## monoclinic ordered LiCl0.75Br0.25 (No. 12), biaxial ε_∥ = +1.2%, (010) plane
DFT-PBEsol results
unit-cell parameter a: 12.22 Å
b-axis lattice constant: 3.622 Å
c-axis length: 6.397 Å
crystal density: 2.549 g/cc
mean nearest-neighbour distance: 2.542 Å
minimum first-shell distance around Li: 2.516 Å

## monoclinic Cu4AgAs3S4 (No. 6), biaxial ε_∥ = +1.5%, (001) plane
DFT-PBE results
unit-cell parameter a: 5.555 Å
b-axis lattice constant: 3.941 Å
c-axis length: 11.28 Å
crystal density: 4.823 g/cc
mean nearest-neighbour distance: 2.293 Å
minimum first-shell distance around Ag: 2.449 Å

## orthorhombic germanium telluride
r2SCAN+rVV10 results
unit-cell parameter a: 12.01 Å
b-axis lattice constant: 4.186 Å
c-axis length: 4.278 Å
crystal density: 6.185 g/cc
mean nearest-neighbour distance: 2.843 Å
minimum first-shell distance around Te: 2.843 Å
expt.: GeTe (R3m): density = 6.14 g/cm³

## orthorhombic MnYB3C (No. 55)
DFT-PBE results
unit-cell parameter a: 5.765 Å
b-axis lattice constant: 10.97 Å
c-axis length: 3.492 Å

## tetragonal intermetallic Ta2NbRu3 (No. 123), biaxial ε_∥ = -3%, (001) plane
DFT-PBE results
unit-cell parameter a: 2.981 Å
c-axis length: 10.58 Å
crystal density: 13.39 g/cc
mean nearest-neighbour distance: 2.714 Å
minimum first-shell distance around Nb: 2.827 Å
longest Nb–neighbour distance in the first coordination sphere: 3.536 Å

## orthorhombic indium manganese zirconium fluoride (InMnZrF7) (No. 63)
PBE+U results
unit-cell parameter a: 6.775 Å
b-axis lattice constant: 11.14 Å
c-axis length: 8.375 Å

## hexagonal In2SbBr (No. 187)
PBE+D3(BJ) results
unit-cell parameter a: 4.551 Å
c-axis length: 18.20 Å
crystal density: 4.388 g/cc
mean nearest-neighbour distance: 2.929 Å
minimum first-shell distance around Sb: 2.802 Å
longest Sb–neighbour distance in the first coordination sphere: 2.802 Å

## marcasite FeS2 (Pnnm), +1.5% biaxial strain in the (001) plane
DFT-PBE results
unit-cell parameter a: 4.502 Å
b-axis lattice constant: 5.492 Å
c-axis length: 3.366 Å
crystal density: 4.787 g/cc
mean nearest-neighbour distance: 2.251 Å
minimum first-shell distance around S: 2.251 Å
expt.: FeS2 (marcasite, Pnnm): a = 4.447, b = 5.429, c = 3.385 Å (single crystal, 160 K, Pnnm setting, single-crystal X-ray diffraction, on the paper's own axes); unstrained FeS2 (marcasite, Pnnm): density = 4.89 g/cm³ (specific gravity)

## trigonal lanthanum yttrium oxide (No. 164)
DFT-PBEsol results
unit-cell parameter a: 3.776 Å
c-axis length: 11.82 Å
crystal density: 6.272 g/cc
mean nearest-neighbour distance: 2.333 Å

## cubic germanium nitride (No. 220)
DFT-PBEsol results
unit-cell parameter a: 6.838 Å
crystal density: 5.691 g/cc
mean nearest-neighbour distance: 1.858 Å
expt.: Ge3N4 (hexagonal): density = 5.25 g/cm³ (powder, 298 K)

## RbAgIn2Br8 (P-1), at 1 GPa
DFT-r2SCAN results
unit-cell parameter a: 6.846 Å
b-axis lattice constant: 7.319 Å
c-axis length: 7.402 Å
crystal density: 4.862 g/cc
mean nearest-neighbour distance: 2.703 Å
minimum first-shell distance around In: 2.567 Å

## monoclinic ordered Sn1.5GeSi0.5N4 (No. 6), biaxial ε_∥ = -2%, (001) plane
DFT-r2SCAN results
unit-cell parameter a: 8.199 Å
b-axis lattice constant: 3.152 Å
c-axis length: 8.527 Å
crystal density: 5.515 g/cc
mean nearest-neighbour distance: 1.853 Å
minimum first-shell distance around N: 1.726 Å

## orthorhombic lithium aluminum titanium oxide (LiAlTi2O6) (No. 25), 3 GPa
DFT-PBE results
unit-cell parameter a: 3.174 Å
b-axis lattice constant: 8.343 Å
c-axis length: 4.520 Å
crystal density: 3.130 g/cc
mean nearest-neighbour distance: 1.800 Å
minimum first-shell distance around Ti: 1.687 Å

## rhombohedral ordered Hf0.4Zr0.2Ti0.4N (No. 166), +0.75% [0001] uniaxial strain
DFT-PBE results
unit-cell parameter a: 3.146 Å
c-axis length: 38.54 Å
crystal density: 9.261 g/cc
mean nearest-neighbour distance: 2.206 Å
minimum first-shell distance around N: 2.170 Å
longest N–neighbour distance in the first coordination sphere: 2.270 Å

## trigonal In3Te2S (No. 164), biaxial ε_∥ = +0.75%, (0001) plane
DFT-r2SCAN results
unit-cell parameter a: 4.316 Å
c-axis length: 10.33 Å
crystal density: 6.296 g/cc
mean nearest-neighbour distance: 2.974 Å
minimum first-shell distance around S: 2.893 Å
longest S–neighbour distance in the first coordination sphere: 2.893 Å

## rhombohedral ordered HgS0.2Se0.4Te0.4 (No. 160)
DFT-PBE results
unit-cell parameter a: 4.507 Å
c-axis length: 55.27 Å
crystal density: 7.418 g/cc
mean nearest-neighbour distance: 2.712 Å